[PBEsol] Pb₂ZrTiO₆ (space group P4/mmm, no. 123): formation energy from the elements = -2.43 eV per atom
[r2SCAN] B31 RhGe, +1.6% axial strain in the [100] direction: average DOS within approximately ±0.2 eV of the Fermi level = 0.435 states/eV per atom, energy difference ΔE with respect to the unstrained lattice = 2.420 meV per atom, axial stress under uniaxial loading (tensile positive) = 3.221 GPa
[r2SCAN] ordered In₀.₅Ga₀.₅O, 2D sheet (remark: doubtful): EA = 5.42 eV
[PET-OMat-S (machine-learned potential)] cubic double perovskite Ba₂BiTaO₆, +2% axial strain in the [001] direction: energy difference ΔE with respect to the unstrained lattice = 4.107 meV per atom, axial stress under uniaxial loading (tensile positive) = 3.888 GPa
[PET-OMat-S (machine-learned potential)] Li₃Sb (space group P4/mmm, no. 123): formation energy from the elements = -0.46 eV per atom
[PBEsol] TiHf3C3N (space group R3m), -0.5% biaxial strain in the (0001) plane: mean atomic volume = 11.4 Å³ per atom
[rSCAN] K₂NiF₄ (space group I4/mmm, no. 139) (remark: not the ground state): maximum site-projected spin moment = 1.780 μ_B; vs experiment: ordered moment = 2 μB (K2NiF4 type, for Ni)
[PBE] ordered Ta₀.₄Nb₀.₆N (space group P-6m2, no. 187): mean atomic volume = 11.0 Å³ per atom
[PET-MAD-S 1.6+D3(BJ) (machine-learned potential)] ordered Mg₀.₅Zn₀.₅Se (space group P3m1, no. 156), ordered, space group P3m1, 50% unlike pairs: total energy with respect to the P3m1 configuration with 38% unlike-atom pairs = 3.069 meV per atom
[SCAN] YSc3Al3N7 (space group R3m): calculated smallest valence-to-conduction band gap at the same k-point = 1.557 eV
[PET-OMAD-S (machine-learned potential)] TaPtSi₂ (space group P4/mmm, no. 123): mean atomic volume = 14.3 Å³ per atom
[LDA] CuPt-ordered Ga₀.₅Al₀.₅As, -2.25% axial strain along [0001] at fixed cross-section: avg. NN distance r_NN = 2.410 Å, minimum first-shell distance around Ga = 2.413 Å, distance from Ga to its farthest first-shell neighbor = 2.430 Å
[PET-OMat-S (machine-learned potential)] VTa₃P₄ (space group Pmm2, no. 25) (remark: without LO-TO splitting): maximum zone-center phonon frequency (no LO-TO splitting) = 415 cm⁻¹
[PBEsol] RbMnTe2 (space group I-4m2), +3% biaxial strain in the (001) plane, other dimensions held: calculated VBM–CBM gap = 0.00 eV
[PBE] SrCaRu₂O₆ (space group P4/mmm, no. 123): mass density = 5.755 g/cc, avg. NN distance r_NN = 2.133 Å, cell parameter a = 5.584 Å, cell length c = 3.941 Å, mean distance d_avg of the 6 nearest atoms from the Ru site = 1.973 Å
[LDA] In₂Te₅ (space group I4/m, no. 87), +2.25% axial strain in the [001] direction: mean atomic volume = 33.3 Å³ per atom; vs experiment: unstrained In2Te5 (C2/c): volume = 35.19 Å³/atom (diffraction)
[MACE-MPA-0 (machine-learned potential)] Mn₃CoNi₄ (space group Cmmm, no. 65) (remark: doubtful: it relaxed to a cell whose proportions differ from the given one's by over 8%): K_0 = 133 GPa
[PBE+D3(BJ)] TlLiOS (space group P4/nmm, no. 129), fixed LaLiOS cell: calculated VBM–CBM gap = 0.00 eV
[PBEsol] Sn₂PbSi₅ (space group Cmm2, no. 35), under biaxial strain of -1% in the (001) plane: average DOS within approximately ±0.2 eV of the Fermi level = 0.104 states/eV per atom, energy difference ΔE with respect to the unstrained lattice = 1.697 meV per atom, direction-averaged in-plane stress σ_ip (positive for tension) = -1.026 GPa
[PET-OMat-S (machine-learned potential)] Ag₃Cu₂NiSn₂ (space group Pmm2, no. 25), under biaxial strain of -1% in the (010) plane: mean atomic volume = 16.6 Å³ per atom
[PBE] TlAlSb₂ (space group P-4m2, no. 115): polycrystalline shear modulus in the Voigt-Reuss-Hill approximation = 19.40 GPa, Young's modulus (Voigt–Reuss–Hill average) = 49.72 GPa, single-crystal elastic constant C11 = 67.40 GPa, single-crystal elastic constant C12 = 19.11 GPa, single-crystal elastic constant C13 = 28.37 GPa, single-crystal elastic constant C33 = 55.04 GPa
[PBE] ordered Mg₀.₇₅Zn₀.₂₅O (space group Cmmm, no. 65), -2.4% axial strain along [010] at fixed cross-section (remark: without LO-TO splitting): maximum zone-center phonon frequency (no LO-TO splitting) = 568 cm⁻¹
[CHGNet 0.3.0 (machine-learned potential)] wurtzite GaP (space group P6₃mc, no. 186), (10-10) biaxial strain, ε_∥ = +2%, ε_⊥ = 0: wavenumber of the lowest-lying optical phonon at the Brillouin zone centre (negative if imaginary) = 67.89 cm⁻¹
[revPBE] HfV₃O₈ (space group Cm, no. 8): net magnetic moment μ = 0.25 Bohr magnetons per atom